First-principles data

SnCl2 (space group P63mc) was studied in rVV10, where its computed band gap equals 2.2 eV. Experiment gives SnCl2 (Pnma) a band gap of 3.9 eV (300 K, diffuse reflectance).
Within PET-OMat-S (machine-learned potential), CoRu (space group P-3m1) (remark: doubtful: the cell is unstable against strain in DFT) is found to have an elastic constant C11 of 342.2 GPa, an elastic constant C12 of 174.2 GPa, an elastic constant C13 of 121.2 GPa, an elastic constant C33 of 416.8 GPa and an elastic constant C44 of 21.60 GPa.
Within DFT-PBEsol, Pt2Pd2Ni5 (space group C2/m) is found to have a lattice constant a of 10.95 Å, a lattice constant b of 3.721 Å, a lattice constant c of 5.809 Å, a density of 13.27 g/cm³, a mean distance to the nearest neighbour of 2.510 Å and a β of the conventional cell of 108.5 °.
Within DFT (LDA), ZrTiPd2Cu2Al2 (space group P-4m2) (remark: doubtful: it includes the strain energy of another functional's geometry) is found to have a formation energy of -0.6 eV/atom.
pyrochlore Lu2V2O7 (space group No. 227) (at 6 GPa) was studied in vdW-DF2, where its density of states within about 0.4 eV of the Fermi level equals 0.396 states/eV per atom, its spin polarisation near the Fermi level equals 92.96 % and its largest spin moment on one atom equals 0.960 μB. When Lu2V2O7 (Fd-3m) at ambient pressure is measured, the ordered moment is 0.97 μB (powder, for V, 5 K, SQUID saturation moment per V).
Within SevenNet-0 (machine-learned potential), MnNi2 (space group No. 11) (-3% uniaxial strain along [100]) is found to have a volume of 11 Å³/atom.
Within DFT-PBEsol, lanthanum hafnate (La2Hf2O7) (space group No. 4) is found to have a volume of 14 Å³/atom.
ordered BeS0.5Te0.5 (space group No. 26) was studied in DFT-r2SCAN, where its volume equals 18 Å³/atom.
Within r²SCAN+rVV10, nickel selenite (NiSeO3) (space group No. 62) (-1.5% biaxial strain in the (001) plane) (remark: not the ground state) is found to have a hole mass (harmonic mean over directions) of 2.011 m_e and a largest spin moment on one atom of 1.703 μB. In the lab, unstrained NiSeO3 (perovskite, Pnma) shows an ordered moment of 2.11 μB (for Ni, 2.3 K, neutron powder diffraction).
Within DFT (LDA), NbWTi2O8 (space group No. 21) is found to have a density of states within about 0.4 eV of the Fermi level of 0.448 states/eV per atom.
SnTiSe4 (space group No. 112) was studied in DFT-PBEsol, where its volume equals 28 Å³/atom.
Na2Se5 (space group No. 12) was studied in G0W0+BSE, where its median energy of the optical transitions equals 3.405 eV.
Within DFT-r2SCAN, TaPt6Sn (space group No. 123) (-1.5% biaxial strain in the (001) plane) is found to have a density of states within about 0.2 eV of the Fermi level of 0.507 states/eV per atom, an energy relative to the unstrained cell of 7.879 meV/atom and a mean in-plane stress, positive in tension of -5.391 GPa.
Ba2GaO3Br (space group No. 129) was studied in DFT-PBEsol, where its volume equals 18 Å³/atom.
Co4AsP3Te4 (space group No. 8) was studied in DFT-HSE06, where its computed band gap equals 0.0 eV.
HgAl2Po4 (space group No. 82) (+3% biaxial strain in the (001) plane, other dimensions held) was studied in DFT-HSE06, where its mean distance to the nearest neighbour equals 2.788 Å, its shortest distance from Hg to its first shell of neighbours equals 2.983 Å and its longest distance from Hg to its first shell of neighbours equals 2.983 Å.